Compound	Space group	System	experimental value	Method	Remark	Result
ScZrRuPd	F-43m, #216	-	-	r²SCAN	-	density of states at the Fermi level 0.69 per eV per atom
Zr2VAgN	P4/mmm, #123	-	-	r²SCAN	-	average Bader volume of Zr 14.8 Å³; average Bader volume of V 13.7 Å³; average Bader volume of Ag 25.9 Å³; average Bader volume of N 11.7 Å³
La5NiIn2	Pbam, #55	-	-	r²SCAN	-	hyperbolic window width 0.00 eV; mean interband ε″ (800–2500 nm) 41
Lu2Cu2O2SeS	P4mm, #99	-	-	r²SCAN	-	average electron effective mass 0.30 m_0
BaCo2P2	I4/mmm, #139	-	-	r²SCAN	-	mean interband ε″ (800–2500 nm) 16
Ca2Pt2In3Ge	Cm, #8	-	-	r²SCAN	-	elastic constant C46 1.4 GPa
Na6MnSe4	P63mc, #186	-	-	r²SCAN+rVV10	-	spacing between the uppermost valence band and the next one of like spin 0.00 eV
Ca2Rh2InSn3	Cm, #8	-	-	r²SCAN	-	elastic constant C11 110 GPa; elastic constant C12 43.9 GPa; elastic constant C13 46.4 GPa; elastic constant C22 141 GPa; elastic constant C23 77.7 GPa; elastic constant C33 110 GPa
K3ScCr2S6	C2/m, #12	-	-	r²SCAN	-	Cr atomic magnetic moment μ(Cr) 2.83 μB
FrGdMo2O8	P-3m1, #164	-	-	r²SCAN+U	-	electron DOS effective mass 1.5 m_0; conduction band effective density of states N_c at room temperature 4.8e+19 per cm³; energy of the next same-spin conduction band above the lowest conduction band 0.00 eV; separation between E_c↑ and E_c↓ 0.14 eV; effective mass (holes) 7.3 m_0; density of states effective mass of holes 11 m_0
K3Tl3CrBr8	C2/m, #12	-	-	r²SCAN+U+rVV10	-	depth of the other spin channel's band edge below the valence band maximum 0.96 eV; CBM offset between the two spin channels 1.43 eV
LaThVN4	Cmcm, #63	-	-	r²SCAN	-	formation enthalpy -1.55 eV per atom
ScTi2AlC	P4/mmm, #123	-	-	r²SCAN	-	average Bader volume of Sc 10.8 Å³; average Bader volume of Ti 12.0 Å³; average Bader volume of Al 28.2 Å³; average Bader volume of C 15.0 Å³
BiInSnCl6	P-31c, #163	-	-	r²SCAN+rVV10	-	ΔE_hull 111 meV per atom; cohesive energy per atom 2.96 eV per atom; crystal density 3.72 g/cm3; SOC-corrected formation energy -1.073 eV per atom
Ba3Ce2ThBi6	C2/m, #12	-	-	r²SCAN+rVV10	-	volume per atom 39.0 Å³/atom
TiCuAl	Imma, #74	-	-	r²SCAN	-	shortest Cu–Al distance 2.47 angstrom; shortest Ti–Cu distance 2.87 angstrom
Sr2MgRh3As4	P-4m2	-	-	r²SCAN	metallic, and in good metals electrons carry most of the heat	ratio of bulk modulus to shear modulus 2.48; longitudinal acoustic velocity 4.70 km s⁻¹; shear sound velocity 2.41 km s⁻¹; average elastic wave velocity v_m 2.70 km s⁻¹; T_D 297 K; minimum phonon thermal conductivity 0.73 W/(m·K)
ZnGa14Sn	P4/mmm	-	-	r²SCAN	-	Zn 3d contribution to N(E_F) in states per eV per Zn atom 0.010; Ga 4s contribution to N(E_F) in states per eV per Ga atom 0.12; Ga 4p contribution to N(E_F) in states per eV per Ga atom 0.25; Sn 5s contribution to N(E_F) in states per eV per Sn atom 0.091; Sn 5p contribution to N(E_F) in states per eV per Sn atom 0.30
InIrSe3	C2/m	193Ir Mössbauer spectrum	-	r²SCAN+rVV10	-	isomer shift at Ir nuclei with respect to a metallic Ir absorber -0.94 mm/s
Co6Ga5	C2/m, #12	-	-	r²SCAN	-	net magnetic moment μ 0.74 μB/atom
BiIn3S6	P21/m, #11	-	-	r²SCAN+rVV10	-	electron DOS effective mass 1.1 m_0; conduction band effective density of states N_c at room temperature 2.7e+19 per cm³; energy separation to the next conduction band 0.00 eV; effective mass (holes) 2.1 m_0; density of states effective mass of holes 2.9 m_0; effective density of states in the valence band at room temperature 1.2e+20 per cm³
Ti3TaIn2C2	P3m1, #156	-	-	r²SCAN	-	Fermi-level density of states g(E_F) in the presence of SOC 0.32 per eV per atom
Ti5O9	P-1, #2	-	volume 10.61 Å³/atom (diffraction)	r²SCAN+U	-	volume per atom 10.7 Å³/atom
Sr2Pd3GeSb4	P-4m2, #115	-	-	r²SCAN	-	shortest Pd–Sb distance 2.63 angstrom; shortest Ge–Sb distance 2.77 angstrom; shortest Sr–Pd distance 3.58 angstrom
Hf2Pd9Sn	P4/mmm, #123	-	-	r²SCAN	-	ratio of absorption cross-section to particle volume for a small sphere suspended in water at wavelengths of 400 to 700 nm 9.0 μm²/μm³; ratio of absorption cross-section to particle volume for a small sphere suspended in water at wavelengths of 700 to 1350 nm 2.6 μm²/μm³
LaY2Cu4Ge4	Immm	-	-	r²SCAN	-	first-neighbor distance r(Ge–Ge) 2.49 angstrom; shortest Cu–Ge distance 2.54 angstrom; shortest Y–Ge distance 2.97 angstrom; shortest La–Ge distance 3.01 angstrom
Sc2NiIr	P4/mmm, #123	-	-	r²SCAN	-	real part of the dielectric function at 633 nm -3.4; ε_2 at 633 nm 8.7
Li5InO4	P2/m, #10	-	-	r²SCAN	-	ΔE_hull 4 meV per atom; cohesive energy per atom 4.13 eV per atom; crystal density 3.89 g/cm3
BaHfTe3	Pnma	-	-	r²SCAN+rVV10	-	formation enthalpy -1.44 eV per atom
Tl2MnNp2Se6	C2/m, #12	-	-	r²SCAN+rVV10	-	average Bader volume of Tl 31.9 Å³; average Bader volume of Mn 13.2 Å³; average Bader volume of Np 20.2 Å³; average Bader volume of Se 33.8 Å³
La2Rh3Ga	R-3m, #166	-	-	r²SCAN	-	elastic shear modulus 41.2 GPa; tensile modulus 111 GPa; Poisson's ratio ν 0.35; crystal density 9.53 g/cm3; bulk modulus of elasticity 118 GPa; universal anisotropy index (5G_V/G_R + K_V/K_R − 6) 1.3
Mg2Pd8Bi	C2/m, #12	-	-	r²SCAN	-	Drude plasma frequency 3.91 eV; v_F,rms 5.18 ×10⁵ m/s; ρ_0 × λ 18.0 ×10⁻¹⁶ Ω m²; lowest plasma frequency ω_p 3.19 eV; plasma frequency along the direction where it is highest 4.63 eV; ρ_0λ along the best axis 13.1 ×10⁻¹⁶ Ω m²